DFT (PBEsol) predicts that tetragonal Ni₂CoRuSi₈ [P4mm, No. 99] (-4.5% biaxial strain in the (100) plane) has a volume of 12.7 Å³/atom. r²SCAN+D3(BJ) gives trigonal ordered In₀.₂₅Ga₀.₇₅S [P3m1, No. 156] a volume of 22.6 Å³/atom. PET-OMat-S (machine-learned potential) gives alpha-quartz-type ferric orthophosphate [P3₁21, No. 152] (-1% biaxial strain in the (11-20) plane) (remark: not the ground state) a volume of 14.8 Å³/atom. Experimentally, unstrained FePO4 (P3121) has a volume of 13.66 Å³/atom (293 K, diffraction). DFT (PBEsol) gives TiSiN2O [Cc] a volume of 14.1 Å³/atom. GFN1-xTB (tight binding) gives InGaN2 [Pmc21] (-1.5% uniaxial strain along [010]) a volume of 14.8 Å³/atom. DFT (PBEsol) predicts that hexagonal GaScO₃ [P6₃/mmc, No. 194] (+1.2% biaxial strain in the (11-20) plane) has a volume of 11.1 Å³/atom. DFT (PBE) gives orthorhombic ordered NiGe₀.₅Si₀.₅ [Pmc2₁, No. 26] a volume of 13.0 Å³/atom. r²SCAN+D3(BJ) predicts that hexagonal WSSe [P6̄m2, No. 187] has a volume of 19.2 Å³/atom. DFT (PBEsol) gives Cd2SeTe [P-6m2] (at 6 GPa) a volume of 23.0 Å³/atom. LAK predicts that NiPt [P-3m1] (remark: doubtful) has a volume of 14.3 Å³/atom. PET-MAD-S 1.6 (machine-learned potential) gives cubic CdLiF₃ [Pm3̄m, No. 221] a volume of 9.9 Å³/atom. MACE-MPA-0+D3(BJ) (machine-learned potential) gives orthorhombic potassium metaniobate (KNbO₃) [Amm2, No. 38] (started as Amm2) a volume of 13.4 Å³/atom. In the lab, it shows a volume of 12.94 Å³/atom (diffraction).